First-principles data

According to PBEsol, InAlSe2 in C2/c has a D_calc of 4.955 g/cm³, a mean NN distance of 2.589 Å, an a-axis lattice constant of 10.10 Å, a unit cell dimension b of 8.102 Å, a cell parameter along the c axis of 6.172 Å and a lattice angle β of the conventional cell of 127.3 degrees.
According to r²SCANh, RbK₂Nb₃O₉ in P3m1 (remark: doubtful: it includes the strain energy of another functional's geometry) has an excess enthalpy over a mechanical mixture of R3m KNbO₃ and R3m RbNbO₃ of 2.446 meV per atom.
At the HSE06 level, SrCu₂S₂ in I4/mmm shows an a-axis lattice constant of 3.801 Å, a cell parameter along the c axis of 12.55 Å, a D_calc of 5.108 g/cm³ and a mean NN distance of 2.559 Å.
According to r²SCAN+SOC, HfCuSn in P6₃mc (+2% strain along the [1-100] axis, no transverse cell relaxation) has a theoretical band gap Eg of 0.00 eV.
According to GW (G₀W₀@HSE06), HfSnPtSe6 in Cm (on the lattice of TiSnPtSe6) has a theoretical direct gap Eg,dir of 1.768 eV.
When LuNiSb (F-43m) is measured, the volume is 20.04 Å³/atom (diffraction). At the r2SCAN level, half-Heusler LuNiSb in F-43m shows an atomic volume of 20.1 Å³ per atom.
At the optB88-vdW level, Y₅AlSb₆ in R3 shows a DOS within ~0.4 eV of EF of 0.235 states/eV per atom.
According to SCAN+rVV10, MgIn2SnAs4 in I-42m (at 1 GPa) has an atomic volume of 27.2 Å³ per atom.
According to HSE06, In₃AlSbAs₃ in Pm has a maximum zone-centre phonon frequency ω_max of the modelled cell of 346.1 cm^-1 and an excess enthalpy over a mechanical mixture of Pmm2 In₃AlAs₄ and Pmm2 In₃AlSb₄ of 16.22 meV per atom.
In experiments on LuPO4 (I41/amd), a = 6.783, c = 5.947 Å (diffraction) and the density is 6.53 g/cm³. According to r2SCAN, zircon-type lutetium(III) phosphate has an a-axis lattice constant of 6.796 Å, a cell parameter along the c axis of 5.955 Å, a D_calc of 6.519 g/cm³, a mean NN distance of 1.660 Å, a shortest center-to-vertex distance in the O coordination polyhedron of 1.540 Å and a distance from O to its farthest first-shell neighbor of 1.540 Å.
When unstrained ZnAl2O4 (gahnite, Fd-3m) is measured, the refractive index is 1.79 (at 589 nm, natural mineral). At the HSE06+BSE level, zinc aluminate spinel in Fd-3m (under biaxial strain of -2% in the (110) plane) shows a BSE refractive index at 589 nm of 1.824.
According to r2SCAN, TaAlB in Cmcm has an a-axis lattice constant of 3.316 Å, a unit cell dimension b of 14.57 Å, a cell parameter along the c axis of 3.091 Å, a D_calc of 9.733 g/cm³, a mean NN distance of 2.227 Å and an average distance between Al and its 9 nearest neighbours of 2.706 Å.
At the HSE06 level, Pb₂Zn₂SSe₃ in R3m shows a theoretical band gap Eg of 1.03 eV.
According to rVV10, WReTe₄ in R3m has an atomic volume of 27.0 Å³ per atom.
At the r2SCAN level, B₁₂SiC in R3m shows a D_calc of 2.517 g/cm³, a mean NN distance of 1.701 Å, an a-axis lattice constant of 5.666 Å, a cell parameter along the c axis of 12.09 Å, an average distance between C and its 3 nearest neighbours of 1.625 Å and an average distance between Si and its 3 nearest neighbours of 1.975 Å.
Experiment gives NbSe2 (R3m) a volume of 21.62 Å³/atom (diffraction). According to vdW-DF-cx, 3R-niobium(IV) selenide has an atomic volume of 21.5 Å³ per atom.